orthorhombic Li₂GeS₃ (lithium metathiogermanate) [Cmc2₁, no. 36]; r²SCAN; r2SCAN-BTE phonon thermal conductivity at 300 K, maximised over all directions: 7.83 W/m-K
tetragonal Hf₂TiTe₂ [I4/mmm, no. 139]; optB86b-vdW; atomic volume: 23.6 A^3/atom
K2Ti4O9 [C2/m]; r²SCAN; r2SCAN-BTE κl ∥ a at 300 K: 1.21 W/m-K; component of the lattice thermal conductivity tensor along b at 300 K (DFT-r2SCAN, BTE): 4.22 W/m-K; c-axis κ_lat at 300 K from first-principles Boltzmann transport (r²SCAN): 2.21 W/m-K; phonon mean-free-path at a normalised accumulated thermal conductivity of 0.5 at 300 K (Peierls–Boltzmann equation, r²SCAN): 6.3 nm; isotopically pure average lattice thermal conductivity at 300 K (r2SCAN, BTE): 2.53 W/m-K; fractional four-phonon contribution to the inverse lifetime of heat-carrying phonons at 300 K from Boltzmann transport theory at the r2SCAN level: 10.6 %
orthorhombic Zr₃GeSi [Cmmm, no. 65]; r2SCAN+rVV10; crystallographic density Dx: 6.56 g cm⁻³; energy relative to competing phases: 1 meV/atom; atomisation energy per atom: 6.30 eV/atom; electronic density of states at the Fermi level N(EF): 0.77 per eV per atom
tetragonal CeRu₂Si₂ [I4/mmm, no. 139]; r2SCAN+rVV10; maximum directional plasma frequency ωp,max: 4.28 eV; difference between the maximum and minimum plasma frequencies: 1.58 eV
orthorhombic Sr₂PrInTe₅ [Cmc2₁, no. 36]; r2SCAN+rVV10, without spin-orbit coupling; electron effective mass m*: 0.32 m_0
Sb2Se3 [P21/c], temperature: 300; Boltzmann equation in the hybrid HSE06+D3 (remark: relaxed again to a volume 10% smaller than its try's); orientationally averaged κph at T = 300 K from the BTE with HSE06 force constants: 1.37 W/m-K; κL along the lowest-κ direction at 300 K (HSE06, BTE): 0.80 W/m-K; highest-to-lowest directional ratio of lattice thermal conductivity κl at 300 K obtained by solving the BTE with HSE06: 2.18; mean frequency-normalised phonon linewidth at 300 K from HSE06 Boltzmann transport: 2.03 %; relative coherence contribution to the lattice thermal conductivity at 300 K (BTE, HSE06): 9.25 %; vs observed: Sb2Se3 (Pnma): thermal conductivity 1 W/(m K) (300 K)
hexagonal InZr₄N₃ [P6₃/mmc, no. 194]; isotropic Eliashberg theory in r2SCAN; superconducting transition temperature from isotropic Eliashberg theory: 0.2 K
orthorhombic Er₂GaSe [Cmcm, no. 63]; HSE (remark: 4f levels left out); calculated energy band gap: 0.00 eV
Cu2CdSiSe4 [I-42m]; r²SCAN; crystallographic density Dx: 5.41 g cm⁻³; energy relative to competing phases: -2 meV/atom; atomisation energy per atom: 3.43 eV/atom
ZrSnO4 [Cmmm]; r²SCAN; formation energy from the elements: -2.77 eV/atom
orthorhombic YSe₂ (yttrium diselenide) [Immm, no. 71]; HSE; calculated energy band gap: 1.02 eV
β-krypton(II) fluoride [P4₂/mnm, no. 136]; HSE; calculated energy band gap: 4.85 eV
orthorhombic Ca₂ScO₃ [Immm, no. 71]; r²SCAN; atomic volume: 12.6 A^3/atom
double perovskite NaLaMgWO₆ [C2/m, no. 12]; HSE; calculated energy band gap: 4.68 eV
orthorhombic ZnIn [Cmcm, no. 63]; r²SCAN; net magnetic moment μ: 0.00 μ_B/atom
tetragonal Li₂TiF₆ (lithium hexafluorotitanate) [P4₂/mnm, no. 136]; r2SCAN0; calculated minimum direct band gap: 8.14 eV; crystallographic density Dx: 3.13 g cm⁻³; energy relative to competing phases: -51 meV/atom
Pb2CdTeO6 [C2/c], (100) surface; r²SCAN; surface formation energy: 0.68 J m-2
IrTe6Cl3 [R-3c]; AMSET without the carriers' screening of phonons (r2SCAN's bands fitted to HSE06's, with spin-orbit coupling); p-type carrier mobility at 600 K computed with AMSET: 11 cm²/Vs; maximum p-type power factor at 600 K from AMSET: 4.0 μW/(cm K²); S (AMSET, p = 10¹⁹ cm⁻³, T = 600 K): 312 μV K⁻¹; maximum p-type thermoelectric figure of merit at 600 K (assumed κL): 0.17; μh (AMSET, 600 K, second-best axis): 12 cm²/Vs; inverse hole lifetime due to polar phonons in the impurity-free crystal at 600 K: 246.6 per ps
orthorhombic La₂IrO₆ [P2₁2₁2₁, no. 19]; r²SCAN; crystallographic density Dx: 7.11 g cm⁻³; energy relative to competing phases: 15 meV/atom; atomisation energy per atom: 6.02 eV/atom
orthorhombic BaLaCuS₃ [Pnma, no. 62]; HSE; calculated minimum direct band gap: 1.92 eV
hexagonal WC [P-6m2]; HSE06 with spin-orbit coupling; absolute energy offset of the nearest Weyl/Dirac point from the Fermi energy in HSE06: 0.15 eV; k-space distance between the Weyl points nearest EF (HSE06): 0.063 Å⁻¹; smallest band gap on a k-space sphere around the Weyl or Dirac node closest to the Fermi level (HSE06): 0.003 eV; log10 of the conduction electron concentration in cm⁻³ at 300 K (HSE06): 21.0
monoclinic LaNb₇O₁₂ [P2₁/c, no. 14]; r2SCAN+rVV10; atomic volume: 12.4 A^3/atom
rhombohedral Ba₂LuBiO₆ [R3̄, no. 148]; r²SCAN; net magnetic moment μ: 0.00 μ_B/atom